DFT results

Task: estimate the PBE result for ZnGa2SiO6 (space group P4/mmm).
Answer: calculated E_g 0.00 eV

Task: estimate the PBE result for BaCd2CSe (space group P3m1) (under biaxial strain of -1% in the (0001) plane).
Answer: calculated E_g 0.00 eV

Q: What does GFN1-xTB (tight binding) give for a two-dimensional structure of W2MoS6 (uniaxial strain ε_yy = +2.4%, y in-plane and ⊥ shortest lattice vector)?
A: The calculated E_g is 1.62 eV.

Task: estimate the LDA result for MgMn3S4 (space group P-4m2).
Answer: calculated E_g 1.02 eV

Experiment gives KF (rock salt, Fm-3m) at ambient pressure a band gap of 10.8 eV (mostly low-temperature values).
Q: What does B3LYP give for rock salt KF (pressurized to 12 GPa)?
A: The calculated E_g is 9.76 eV.

Task: estimate the PBE result for KBiO2 (space group R-3m).
Answer: calculated E_g 0.90 eV

Q: What does GW (G0W0@PBE) give for Al2PAs (space group R3m) (under biaxial strain of +1.2% in the (0001) plane)?
A: The calculated E_g is 2.13 eV.

Q: What does vdW-DF-cx give for FeMo2 (space group P-3m1) (ordered P-3m1 structure with 67% unlike-atom pairs)?
A: The calculated E_g is 0.00 eV.

Q: What does HSE06@PBE give for Ga3AlP2As2 (space group Amm2) (-1.2% uniaxial strain along [010])?
A: The calculated E_g is 1.79 eV.

Task: estimate the PBE result for GdCuSn (space group P63mc).
Answer: calculated E_g 0.00 eV

Task: estimate the LDA result for tetragonal ZrOS (under biaxial strain of +0.75% in the (001) plane).
Answer: calculated E_g 0.68 eV

Q: What does r2SCAN+SOC give for ThTc2Si2 (space group I4/mmm)?
A: The calculated E_g is 0.00 eV.

Q: What does r²SCAN give for YRu2Si2 (space group I4/mmm) (at 12 GPa)?
A: The calculated E_g is 0.00 eV.

Q: What does r²SCAN give for PbSiGe2 (space group P-4m2) (chemically ordered, P222)?
A: The calculated E_g is 0.00 eV.

Task: estimate the PBE result for Sc5InN6 (space group C2/m) (under biaxial strain of +1% in the (001) plane).
Answer: calculated E_g 0.65 eV

Task: estimate the HSEsol result for CaCoSi2O6 pyroxene (FM spin arrangement) (remark: doubtful).
Answer: calculated E_g 4.19 eV

Task: estimate the PBE result for GaAlN2 (space group Cm).
Answer: calculated E_g 3.20 eV

Task: estimate the PBEsol result for Ba3SrSn4O12 (space group Pmm2) (-1.2% [100] uniaxial strain).
Answer: calculated E_g 1.33 eV

Q: What does PBEsol give for HfCo2 (space group Fd-3m) (-1.5% biaxial strain in the (001) plane)?
A: The calculated E_g is 0.00 eV.

As measured, unstrained TaV2 (C-15, Fd-3m) has a band gap of 0 eV (a metal, no gap).
Q: What does PBE give for C15 TaV2 (+1.5% [001] uniaxial strain, lateral dimensions fixed)?
A: The calculated E_g is 0.00 eV.

When WO3 (monoclinic) is measured, the band gap is 2.6 eV (approximate value).
Q: What does r2SCAN+rVV10 give for WO3 (space group Pbca)?
A: The calculated E_g is 1.94 eV.

Q: What does PBE give for YFe5 (space group P6/mmm)?
A: The calculated E_g is 0.00 eV.

Q: What does LDA give for ScYAl2O6 (space group R3) (in the ScInAl2O6 lattice)?
A: The calculated E_g is 4.79 eV.

Q: What does LDA give for GeSiPAs (space group R3m)?
A: The calculated E_g is 0.00 eV.

Task: estimate the HSE06@PBE result for SrAl2ZrO6 (space group P4/mmm).
Answer: calculated E_g 3.66 eV

Task: estimate the LDA result for Na2CaSnO4 (space group C2/m) (+0.8% biaxial strain in the (010) plane).
Answer: calculated E_g 1.96 eV

Experimentally, MgGeO3 (Pbca) at ambient pressure has an optical gap of 5.68 eV (polycrystal, 295 K, diffuse reflectance).
Task: estimate the SCAN result for MgGeO3 (space group R32) (pressurized to 2 GPa).
Answer: calculated E_g 3.37 eV

Task: estimate the WC result for Cd3Zn3SSe5 (space group P3m1).
Answer: calculated E_g 0.85 eV

Q: What does r²SCAN give for MoPtS4 (space group P-6m2) (in the MoPtSe4 lattice)?
A: The calculated E_g is 0.00 eV.

Task: estimate the r²SCAN result for HfPdSi2 (space group Pmma) (on the lattice of HfNiSi2).
Answer: calculated E_g 0.00 eV

Q: What does PBEsol give for SnGe2SiO8 (space group Cmmm)?
A: The calculated E_g is 1.76 eV.

Task: estimate the HSE06@PBE result for BiCl3 (space group P-3).
Answer: calculated E_g 4.14 eV